DFT results

InGaN2 in P3m1, O substituting for N (next to 1 Ga and 3 In), under +1% of biaxial strain in the (0001) plane (on the ordered crystal's own axes), 1 in 18 / PBEsol / a-axis length: 3.388 Å / lattice constant c: 5.482 Å / average bond length at the dopant site (4 nearest neighbors): 2.126 Å / lattice volume change on a per-atom basis: 0.469 %
GeSi7 in R3m, Ga substituting for Ge, under +1% of biaxial strain in the (0001) plane ({111} on the underlying cubic axes), 1 in 4 / LDA / a-axis length: 3.884 Å / lattice constant c: 37.62 Å / average bond length at the dopant site (4 nearest neighbors): 2.392 Å / lattice volume change on a per-atom basis: 0.479 %
In2TeSe in P1 / PBE+D3(BJ) / a-axis length: 4.296 Å / b-axis lattice constant: 6.421 Å / lattice constant c: 17.58 Å
Zr3NbC4 in R-3m / r2SCAN / a-axis length: 3.287 Å / lattice constant c: 32.26 Å
Si3GeC4 in P-43m / PBE / a-axis length: 4.435 Å
Zn2Sn3O8 in P63mc, Ga on the Zn site (Ga_Zn) (4-fold site), 1-in-4 replacement / r2SCAN / a-axis length: 6.294 Å / lattice constant c: 9.355 Å / average bond length at the dopant site (4 nearest neighbors): 1.947 Å / lattice volume change on a per-atom basis: 1.457 %
NbSSe in P3m1 / PBE+D3(BJ) / a-axis length: 3.369 Å / lattice constant c: 24.40 Å
Ge4STe3 in Cm, Sb on the S site (Sb_S), 1-in-4 replacement / r2SCAN / a-axis length: 12.07 Å / b-axis lattice constant: 8.122 Å / lattice constant c: 4.418 Å / average bond length at the dopant site (3 nearest neighbors): 2.757 Å / lattice volume change on a per-atom basis: 1.005 %
Mo2SSe2Te in P3m1, P on the Te site (P_Te), 1-in-4 replacement / PBE+D3(BJ) / a-axis length: 3.284 Å / lattice constant c: 12.59 Å / average bond length at the dopant site (3 nearest neighbors): 2.450 Å / lattice volume change on a per-atom basis: -2.072 %
GeBi2Te4 in R-3m, Sb on the Bi site (Sb_Bi), 1-in-8 replacement / rev-vdW-DF2 / a-axis length: 4.351 Å / lattice constant c: 41.41 Å / average bond length at the dopant site (6 nearest neighbors): 3.125 Å / lattice volume change on a per-atom basis: -0.546 %
Zr2Ti3N5 in C2/m / r2SCAN / a-axis length: 10.31 Å / b-axis lattice constant: 3.101 Å / lattice constant c: 7.621 Å
SnPtS4 in P-3m1, under +2% of biaxial strain in the (0001) plane / PBE+D3(BJ) / a-axis length: 3.687 Å / lattice constant c: 10.32 Å
zinc-blende HfC / PBEsol / a-axis length: 4.994 Å / calculated density: 10.16 g/cm^3 / nearest-neighbor distance averaged over all atoms: 2.163 Å / mean interatomic distance between hafnium and its 4 nearest neighbouring atoms: 2.163 Å [experiment: HfC (face-centred cubic, Fm-3m): density = 12.7 g/cm³ (theoretical density)]
CuCrSe2 in R3m / PBEsol / a-axis length: 3.682 Å / lattice constant c: 18.80 Å / calculated density: 6.173 g/cm^3 / nearest-neighbor distance averaged over all atoms: 2.385 Å / min. internuclear distance: 2.309 Å [experiment: a = 3.676, c = 19.37 Å (diffraction)]
ZnSiO3 in C2/m / PBE / a-axis length: 11.04 Å / b-axis lattice constant: 2.805 Å / lattice constant c: 7.630 Å
SnGe5 in Imm2 / PBEsol / a-axis length: 4.117 Å / b-axis lattice constant: 12.36 Å / lattice constant c: 5.834 Å / calculated density: 5.393 g/cm^3 / nearest-neighbor distance averaged over all atoms: 2.488 Å / smallest separation between two non-hydrogen atoms: 2.464 Å
Al5GaNP2As3 in Cm / r2SCAN / a-axis length: 14.14 Å / b-axis lattice constant: 3.842 Å / lattice constant c: 9.076 Å
Ta2O5 in Pmmn / PBEsol / a-axis length: 3.845 Å / b-axis lattice constant: 13.02 Å / lattice constant c: 3.865 Å
ZnSiN2 in R3m, B substituting for Si, 1 in 7 / PBEsol / a-axis length: 3.012 Å / lattice constant c: 15.43 Å / mean distance between the dopant and the closest atom: 1.431 Å / lattice volume change on a per-atom basis: -3.093 %
RuAl2 in I4/mmm, ε_biaxial = -0.5%, strain plane (001) / PBEsol / a-axis length: 3.111 Å / lattice constant c: 8.463 Å
WMo3S3Se5 in P3m1, N on the S site (N_S) (site 3 of 3), N doping level: 16.7% / PBE+D3(BJ) / a-axis length: 3.215 Å / lattice constant c: 24.64 Å / average bond length at the dopant site (3 nearest neighbors): 2.068 Å / lattice volume change on a per-atom basis: -2.322 %
HfNbO4 in I41/a / PBE / a-axis length: 5.090 Å / lattice constant c: 10.44 Å / calculated density: 8.240 g/cm^3 / nearest-neighbor distance averaged over all atoms: 2.005 Å / min. internuclear distance: 1.979 Å
L12 Ni3Fe in Pm-3m, Zn substituting for Fe, 12.5% Zn / PBE / a-axis length: 3.550 Å / average bond length at the dopant site (12 nearest neighbors): 2.536 Å / lattice volume change on a per-atom basis: 0.396 %
Co2NiSi6 in P-3m1, As on the Si site (As_Si) (next to 4 Co), As doping level: 4.17% / PBEsol / a-axis length: 3.772 Å / lattice constant c: 9.261 Å / average bond length at the dopant site (4 nearest neighbors): 2.319 Å / lattice volume change on a per-atom basis: 0.679 %
Cu2InGaSe4 in I-4, Cd substituting for Cu (site 1 of 2), 1 in 8 / PBEsol / a-axis length: 5.729 Å / lattice constant c: 11.47 Å / average bond length at the dopant site (4 nearest neighbors): 2.633 Å / lattice volume change on a per-atom basis: 3.073 %
MoSSe, N on the S site (N_S) in a sheet, +1% in-plane biaxial strain, 1 in 12 substituted / PBEsol / a-axis length: 3.232 Å / height difference Δz between the highest and lowest atoms: 3.403 Å / average bond length at the dopant site (3 nearest neighbors): 1.995 Å / change in the in-plane area per atom: 0.000 %
InGaAlP3 in P3m1, Si on the Ga site (Si_Ga), 1-in-4 replacement / PBE / a-axis length: 4.006 Å / lattice constant c: 9.715 Å / average bond length at the dopant site (4 nearest neighbors): 2.327 Å / lattice volume change on a per-atom basis: -0.590 %
InSbTe3, 2D slab / PBEsol / a-axis length: 4.247 Å / b-axis lattice constant: 7.340 Å / nearest-neighbor distance averaged over all atoms: 2.954 Å / height difference Δz between the highest and lowest atoms: 7.065 Å / mean interatomic distance between tellurium and its 3 nearest neighbouring atoms: 2.987 Å
In2Al2PAs3 in R3m / LDA / a-axis length: 4.093 Å / lattice constant c: 40.13 Å
CuInSe2 in R3m, Ga on the In site (Ga_In), 1-in-7 replacement / PBEsol / a-axis length: 4.059 Å / lattice constant c: 19.86 Å / average bond length at the dopant site (4 nearest neighbors): 2.465 Å / lattice volume change on a per-atom basis: -1.427 %
Mn2PAsS6, 2D slab / PBE / a-axis length: 5.994 Å / height difference Δz between the highest and lowest atoms: 3.112 Å
Fe6Ga2C in P4/mmm, Zn on the Ga site (Zn_Ga), Zn doping level: 25% / PBEsol / a-axis length: 3.743 Å / lattice constant c: 6.965 Å / average bond length at the dopant site (12 nearest neighbors): 2.594 Å / lattice volume change on a per-atom basis: 0.049 %